First-principles data

## Cd₃Pb₄Te₂SSe₄ [Cm, No. 8]
SevenNet-l3i5 (machine-learned potential) results
cell volume per atom: 29 Å3/atom

## RuAs₃ (ruthenium arsenide) [P1̄, No. 2]
PBEsol results
cell volume per atom: 18 Å3/atom

## La2Co2BC3 [P1]
PBEsol results
cell volume per atom: 13 Å3/atom

## Sr₃In₄Al₂ intermetallic [C2/m, No. 12]
r2SCAN+D3(BJ)-ATM results
cell volume per atom: 29 Å3/atom

## Cu₂CrS₄ (copper chromium sulfide) [P4̄2m, No. 111]
rVV10 results
cell volume per atom: 20 Å3/atom

## Co₅Al intermetallic [P6̄2m, No. 189]
EAM (force field) results
cell volume per atom: 12 Å3/atom

## VCo3Ni4 [I4/mmm]
MACE-MPA-0 (machine-learned potential) results
cell volume per atom: 11 Å3/atom

## MnFePd₄Al₈ intermetallic [P2/m, No. 10]
PBEsol results
cell volume per atom: 15 Å3/atom

## L12 Fe3Ga [Pm-3m]
PBEsol results
cell volume per atom: 12 Å3/atom
experiment: volume 12.67 Å³/atom (diffraction)

## Al₁₂Si (aluminum silicide) [Im3̄, No. 204]
PET-OMat-S (machine-learned potential) results
cell volume per atom: 17 Å3/atom

## Sc₂Ni₆B (scandium nickel boride) [Fm3̄m, No. 225]
r2SCAN results
cell volume per atom: 12 Å3/atom

## Co₄Fe₈Si₃Ge [P4̄3m, No. 215]
MACE-MPA-0 (machine-learned potential) results
cell volume per atom: 11 Å3/atom